Mg2AlIn in P2/m, neutral Al vacancy, 32-atom cell by DFT-PBEsol → density of electronic states g(E) within roughly 0.4 eV on either side of the Fermi level 0.397 states/eV per atom
B2NP in R3m, No. 160, neutral phosphorus monovacancy (V_P), 28-atom supercell by DFT (r2SCAN) → average nearest-neighbor outward relaxation at the defect site -0.202 Å, maximum host-atom displacement Δr_max 0.354 Å
ordered Ge0.5Sn0.25Si0.25O2 in P1, No. 1 by DFT-PBEsol → compression modulus 25 GPa
(111)-oriented L12-ordered CuAu3 surface, d_slab = 4.6 Å by SCAN (remark: doubtful: it includes the strain energy of another functional's geometry) → γ_surf 0.91 J m-2
Sb2OTe2 in C2/m by PBE+D3(BJ) → a 11.74 Å, b-axis lattice constant 4.201 Å, c-axis lattice parameter 11.06 Å, crystal density 6.504 g cm⁻³, average nearest-neighbor distance 2.529 Å, conventional unit-cell parameter β 105.5 deg
SnS2 in I41/amd, No. 141, arsenic atom occupying a sulfur lattice site (As_S), on 1 of 16 sublattice sites by DFT-PBEsol → a 7.295 Å, c-axis lattice parameter 10.47 Å, mean distance between the dopant and its 3 nearest neighbours 2.716 Å, relative change in volume per atom 0.396 %
(10-10)-oriented 2H-SiC surface in P63mc, No. 186, H-capped slab of thickness 10.7 Å by DFT-PBE → surface energy referenced to the bulk and molecular H2 -0.043 J m-2
orthorhombic SnS in Pnma, No. 62 by DFT-PBE → enthalpy of formation -0.46 eV atom⁻¹ [measured: formation enthalpy -100 kJ/mol (298 K)]
GaInS3 in Cm, No. 8, cadmium atom occupying an indium lattice site (Cd_In) (6-fold site), with 16.7% cadmium by DFT-PBE → total spin magnetic moment of the cell 0.999 μB, largest atomic spin magnetic moment 0.317 μB
(111)-oriented Si surface, H-capped slab of thickness 12.6 Å by DFT (LDA) → CBM depth below vacuum 3.77 eV
GeSi3O8 in C2/m, neutral O vacancy (site 1 of 3), 36-atom cell by DFT-PBE → average nearest-neighbor outward relaxation at the defect site -0.037 Å, maximum host-atom displacement Δr_max 0.267 Å
TaCu3Se2S2 in Cmm2, No. 35 by DFT-PBEsol → ΔE_mix vs. P-43m Cu3TaS4 and P-43m Cu3TaSe4 -3.889 meV/atom
(110)-oriented CoMoTa2 surface in Fm-3m, No. 225, d_slab = 4.5 Å by rev-vdW-DF2 → magnetic moment per atom 0.00 μB/atom
AgCl in P63mc, (10-10) surface, 7.3 Å film by RPBE+D3 (remark: doubtful: it includes the strain energy of another functional's geometry) → γ_surf 0.28 J m-2
(111)-oriented Pd surface, d_slab = 9.0 Å by WC → workfunction 5.38 eV [measured: work function 5.55 eV ((111) face)]
Lu2CaS4 in I41/amd by BLYP+D3 → theoretical largest E_g near the Fermi energy 2.495 eV, theoretical E_LUMO − E_HOMO 2.495 eV